Calculated properties

Task: estimate the DFT-LDA result for the (11-20) surface of Co5Cu2 (space group R-3m) (3.7 Å film).
Answer: electron work function 4.44 eV

Q: What does r2SCAN+D3(BJ) give for Pd4Se7S (space group P3m1)?
A: The calculated band gap is 0.00 eV.

Task: estimate the GGA-PBEsol result for the (110) surface plane of monoclinic SrSnS2 (space group P21/m) (8.8 Å film).
Answer: ionization potential (IP) 3.69 eV

Q: What does WC give for monoclinic Y4N2STe2 (space group C2/m)?
A: The direction-averaged hole mass mh (harmonic mean) is 0.322 m_e.

Task: estimate the r²SCAN result for Zn2CdHgTe3Se (space group Cm).
Answer: formation energy from the elements -0.50 eV per atom

Q: What does N12 give for a neutral Hg vacancy defect (VHg) in orthorhombic CdHgSTe (space group I212121) (32-atom cell, from the pure elements) (remark: doubtful: it includes the strain energy of another functional's geometry)?
A: The formation enthalpy is 1.88 eV.

Task: estimate the rev-vdW-DF2 result for a neutral Zn vacancy defect (VZn) (next to 1 Al and 1 Zn) in triclinic Sr3Zn3Al (space group P-1) (28-atom cell, from the pure elements) (remark: doubtful: it includes the strain energy of another functional's geometry).
Answer: formation enthalpy 0.84 eV

Task: estimate the GGA-PBEsol result for the (001) surface plane of orthorhombic Mn6FeCo5 (space group Immm) (5.9 Å film).
Answer: DOS within ~0.2 eV of EF 1.226 states/eV per atom, spin polarisation in the vicinity of the Fermi level 28.93 % and largest local spin magnetic moment μ_spin 2.991 μ_B

Task: estimate the r²SCAN result for Pb at the Sb position (PbSb) in cubic RhSbSe (space group P213) (1 in 16).
Answer: substitutional energy 1.20 eV

Q: What does r²SCAN give for a neutral Fe vacancy in FeIn2S4 (space group I-42m) (35-atom cell)?
A: The calculated E_LUMO − E_HOMO is 0.000 eV.

Q: What does HSE give for a neutral Cu vacancy defect (VCu) in hexagonal Nb2Cu3Al (space group P63/mmc) (36-atom cell)?
A: The DOS within ~0.4 eV of EF is 0.537 states/eV per atom, the spin polarisation in the vicinity of the Fermi level is -40.01 %, the net spin magnetization integrated over the cell is 11.51 μ_B and the largest local spin magnetic moment μ_spin is 0.857 μ_B.

Q: What does HSE give for a neutral Cu vacancy defect (VCu) in cubic YCu6O8Cl (space group Fm-3m) (32-atom cell, from the pure elements) (remark: doubtful: it includes the strain energy of another functional's geometry)?
A: The formation enthalpy is 2.44 eV.

Q: What does BEEF-vdW give for the (110) surface plane of tetragonal Ti4RhPd (space group P4/mmm) (8.6 Å film) (remark: doubtful: it includes the strain energy of another functional's geometry)?
A: The γ_surf is 2.08 J/m^2.

Task: estimate the GGA-PBEsol result for C substituting for O (3-fold site) in M-YTaO4 (space group C2/c) (12.5% C) (remark: doubtful).
Answer: calculated largest energy gap near the Fermi level 1.198 eV
When undoped YTaO4 (C2/c) is measured, the band gap is 5.0 eV (transmittance).

Q: What does optB88-vdW give for orthorhombic Mg2CrFeAl2O8 (space group Imm2) (remark: not the ground state)?
A: The total magnetic moment per atom is 0.54 μB/atom.

Task: estimate the PBEsol+DMFT result for the (110) surface plane of Heusler MnFe2Ge (7.9 Å film).
Answer: largest persistent d-electron local moment in the paramagnet 3.192 μ_B and highest instantaneous on-site magnetic moment of the d electrons 3.429 μ_B

Task: estimate the r²SCAN result for a neutral Y interstitial in Y8CSe3S4 (space group R-3m) (32-atom cell, from the pure elements).
Answer: formation enthalpy 5.11 eV

Task: estimate the MACE-MPA-0 (machine-learned potential) result for the (001) surface plane of orthorhombic silver(I) selenate (space group Fddd) (12.5 Å film).
Answer: γ_surf 0.32 J/m^2

Task: estimate the MACE-MPA-0 (machine-learned potential) result for YSc4Ni5 (space group P4/mmm).
Answer: V/N 16.7 Å^3/atom

Q: What does GGA-PBEsol give for Co at the Ni position (CoNi) in tetragonal SrLaNiO4 (space group I4mm) (1 in 5)?
A: The DOS within ~0.4 eV of EF is 0.332 states/eV per atom, the spin polarisation in the vicinity of the Fermi level is -6.50 %, the net spin magnetization integrated over the cell is 0.183 μ_B and the largest local spin magnetic moment μ_spin is 0.139 μ_B.

Task: estimate the HSE result for a neutral N vacancy (next to 1 Al, 3 Sc and 2 Y) in YSc3Al2N6 (space group C2/m) (36-atom cell, from the pure elements) (remark: doubtful: it includes the strain energy of another functional's geometry).
Answer: formation enthalpy 3.76 eV

Task: estimate the HSE12 result for Y3PdNiCuAl3 (space group P3).
Answer: DOS within ~0.4 eV of EF 0.518 states/eV per atom

Task: estimate the r²SCAN result for the (010) surface plane of orthorhombic MgCd2SSe2 (space group Cmc21) (7.3 Å film).
Answer: γ_surf 0.41 J/m^2

Q: What does HSE give for N at the O position (NO) (site 1 of 4) in monoclinic YIrO4 (space group P21/c) (1 in 32)?
A: The DOS within ~0.4 eV of EF is 0.185 states/eV per atom.